Simulation summary

Within HSE06, LaLuO3 (Pnma) is found to have a calculated E_g (direct) of 6.37 eV. Experimentally, LaLuO3 (Pnma) has an optical gap of 5.6 eV (perovskite).
RbSrTaS4 (Pnma) was studied in HSE06, where its calculated E_g (direct) equals 3.22 eV.
AgMg2AlSe4 (I-42m) was studied in r2SCAN+rVV10, where its calculated E_g (direct) equals 2.45 eV.
Within HSE06, Nd2Ta2O7Cl2 (C2/m) (remark: 4f levels left out) is found to have a calculated E_g (direct) of 4.69 eV.
Within r2SCANh, SrTi6O13 (P-1) is found to have a calculated E_g (direct) of 4.10 eV, a bandgap calculated with spin–orbit coupling (SOC) of 4.09 eV, a crystal density of 4.33 g/cm3 and a formation energy ΔE_cp relative to the most competing phases of 17 meV per atom.
Sr3GeO5 (I4cm) was studied in HSE06, where its calculated E_g (direct) equals 4.50 eV, its bandgap calculated with spin–orbit coupling (SOC) equals 4.50 eV, its crystal density equals 5.15 g/cm3 and its formation energy ΔE_cp relative to the most competing phases equals 34 meV per atom.
Within HSE06, CaCu2SiTe3S (Cm) is found to have a calculated E_g (direct) of 1.97 eV and a bandgap calculated with spin–orbit coupling (SOC) of 1.76 eV.
Within HSE06, Cu2CdGeSe3S (Cm) is found to have a calculated E_g (direct) of 1.05 eV and a bandgap calculated with spin–orbit coupling (SOC) of 1.01 eV.
Sr6SnO8 (Fm-3m) was studied in HSE06, where its calculated E_g (direct) equals 4.05 eV.
Within HSE06, monoclinic GdNbO4 is found to have a calculated E_g (direct) of 5.38 eV. As measured, it has a band gap of 4.93 eV (monoclinic fergusonite, powder, UV-vis diffuse reflectance).
In2SbAs (P-4m2) was studied in HSE06, where its calculated E_g (direct) equals 0.14 eV and its bandgap calculated with spin–orbit coupling (SOC) equals 0.00 eV. In experiments on InAs0.50Sb0.50 (alloy, zinc blende, F-43m), the band gap is 0.11 eV (film, 5 K, magneto-infrared transmission).
SrAl2O4 (P21/c) was studied in HSE06, where its calculated E_g (direct) equals 6.14 eV, its crystal density equals 3.59 g/cm3 and its formation energy ΔE_cp relative to the most competing phases equals -12 meV per atom. Measurements on SrAl2O4 (P21) find an optical gap of 6.5 eV (onset of fundamental absorption in VUV spectra).